According to PBEsol, SnPbSi<sub>4</sub>Ge<sub>6</sub> (Cm, #8) has a V/N of 24 Å3/atom.
At the r²SCAN+D4 level, w-boron nitride (P6<sub>3</sub>mc, #186) shows a V/N of 6 Å3/atom. Experiment gives BN (F-43m) a volume of 5.91 Å³/atom (diffraction).